## ScSiO3 in P21/c, monoclinic
DFT-r2SCAN results
cell volume per atom: 12.3 Å3/atom

## MgNb2O6 in Pbcn, no spin
DFT-r2SCAN results
cell volume per atom: 11.5 Å3/atom
experimental value: MgNb2O6 (Pbcn): volume = 11.31 Å³/atom (diffraction)

## Bi2SbTe5 in P4/mmm, tetragonal
r²SCAN+rVV10 results
cell volume per atom: 32.2 Å3/atom

## Tm4FeSbO10 in Pm, monoclinic
r²SCAN+U results
cell volume per atom: 12.5 Å3/atom

## CrHfTiO7 in P-1
r²SCAN+rVV10 results
cell volume per atom: 13.2 Å3/atom

## Ti4Co6Rh2In3Ge in R-3m, rhombohedral
DFT-r2SCAN results
cell volume per atom: 14.3 Å3/atom

## calcium chromium antimonide (CaCrSb) in Pnma, orthorhombic
r²SCAN+rVV10 results
cell volume per atom: 24.2 Å3/atom

## PtSi2P4 in P-3, trigonal
r²SCAN+rVV10 results
cell volume per atom: 18.8 Å3/atom

## GaAl2MoTe6 in P1
r²SCAN+rVV10 results
cell volume per atom: 30.3 Å3/atom

## NFO in Pmma, orthorhombic
r²SCAN+U results
cell volume per atom: 10.6 Å3/atom

## ScNb2N3 in P-1, no spin
DFT-r2SCAN results
cell volume per atom: 11.7 Å3/atom

## Mg2IrO4 in Imma
DFT-r2SCAN results
cell volume per atom: 11.0 Å3/atom